* Hg$_{2}$SeTe$_{3}$Zn$_{2}$ (No. 115): r2SCAN volume 30.2 Å³/atom
* Ga$_{2}$N (No. 166): HSE06 calculated band gap 0.00 eV
* PbSeSn$_{4}$Te$_{4}$ (No. 8): PET-OMat-S (machine-learned potential) formation energy -0.35 eV/atom
* As$_{3}$YZn$_{3}$ (No. 194): HSE06 calculated smallest direct gap 1.368 eV
* O$_{11}$V$_{2}$W$_{2}$ (No. 166): TASK calculated band gap 1.25 eV
* rock-salt GaN, +1% uniaxial strain parallel to [001]: rSCAN calculated band gap 0.97 eV; vs observed: unstrained GaN (2H, P63mc): band gap = 3.39 eV (direct)
* TaZrV2N4 (Pmm2): r2SCAN density 8.816 g/cm³, mean distance to the nearest neighbour 2.136 Å, lattice constant a 2.904 Å, lattice constant b 5.557 Å, lattice constant c 5.020 Å, mean distance from the Zr site to its 6 nearest neighbours 2.226 Å
* Ag$_{2}$Se$_{3}$TeY$_{2}$ (No. 8): r2SCAN density 6.082 g/cm³, mean distance to the nearest neighbour 2.779 Å, lattice constant a 9.962 Å, lattice constant b 9.521 Å, lattice constant c 4.365 Å, β of the conventional cell 90.99 °
* Br$_{3}$Mg$_{3}$P (No. 6), at the lattice parameters of Mg$_{3}$PCl$_{3}$: PBEsol+D3(BJ) mean electronic relative permittivity 4.034, long-wavelength refractive index (mean over directions) 2.009
* CdHfZn (No. 107): HSE06 calculated band gap 0.00 eV
* AlGdPdZn$_{2}$ (No. 44): BEEF-vdW net magnetic moment 1.42 μB/atom
* PdPtSi$_{2}$ (No. 26): PBEsol formation energy -0.68 eV/atom
* C$_{4}$Si$_{3}$Ti (No. 156): WC calculated smallest direct gap 1.315 eV
* graphite (C) (No. 194), initialized in the P63/mmc phase: rev-vdW-DF2 volume 8.7 Å³/atom; vs observed: volume = 8.82 Å³/atom (diffraction)
* CsRb2KF4 (Imm2, No. 44): r2SCAN lowest optical phonon at the zone centre (negative if imaginary) -58.06 cm⁻¹, mean electronic relative permittivity 2.071, long-wavelength refractive index (mean over directions) 1.439
* PbSSeSn (No. 10), uniaxially strained by -1.5% along [100], zero transverse strain: HSE06 energy relative to the unstrained cell 2.540 meV/atom, uniaxial stress, positive in tension -1.554 GPa
* LaPtSn (No. 187): HSEsol volume 24.1 Å³/atom; vs observed: LaPtSn (Pnma): volume = 23.63 Å³/atom (diffraction)
* Ga$_{3}$Mo$_{3}$Nb$_{3}$ScTi$_{2}$ (No. 35): r2SCAN+SOC volume 16.5 Å³/atom
* S$_{3}$SeWZr (No. 156): SCAN+rVV10 density of states within about 0.2 eV of the Fermi level 0.268 states/eV per atom
* wurtzite CdS, +1.5% biaxial (11$\bar{2}$0) strain at constant perpendicular cell length: r2SCAN energy relative to the unstrained cell 3.961 meV/atom, mean in-plane stress, positive in tension 1.905 GPa
* AgO$_{2}$Rh (No. 194), at the lattice parameters of AuRhO$_{2}$: r2SCAN mean distance to the nearest neighbour 2.052 Å, mean distance from the Ag site to its 2 nearest neighbours 2.076 Å
* δ-NbNi$_{3}$, biaxial ε$_{∥}$ = +1.6%, (010) plane: PET-OMat-S (machine-learned potential) energy relative to the unstrained cell 7.168 meV/atom, mean in-plane stress, positive in tension 5.754 GPa
* Cd$_{4}$SSe$_{4}$Zn (No. 44): HSE06 volume 27.0 Å³/atom
* MgCdZn2Se3S (Cm): HSE06 mean distance from Se to its 4 nearest neighbours 2.541 Å, mean distance from S to its 4 nearest neighbours 2.440 Å
* Sr3Sc2O6 (I4/mmm): r2SCAN formation energy -3.40 eV/atom
* In$_{2}$MgRh$_{3}$ (No. 164): MS1 density of states within about 0.4 eV of the Fermi level 0.253 states/eV per atom, energy of mixing from RhIn and RhMg in the Pm-3m structure -112.5 meV/atom
* BaMgO$_{2}$ (No. 129), P = 8 GPa: rigid-ion Morse (force field) volume 14.1 Å³/atom
* PdGe (P213), at 15 GPa: optB88-vdW lowest optical phonon at the zone centre (negative if imaginary) 70.26 cm⁻¹
* Al$_{2}$CoNi$_{3}$ (No. 10): MACE-MPA-0 (machine-learned potential) (remark: without LO-TO splitting) highest zone-center phonon frequency 318 cm-1
* BaSr2Zn (P4mm): MS2 (remark: doubtful: it includes the strain energy of another functional's geometry) formation energy -0.05 eV/atom
* Zr3SnO8 (P-43m): HSE06 calculated band gap 5.79 eV
* GaIn$_{3}$Se$_{2}$Y$_{4}$ (No. 6), +0.8% uniaxial strain parallel to [010]: r2SCAN lowest optical phonon at the zone centre (negative if imaginary) 57.32 cm⁻¹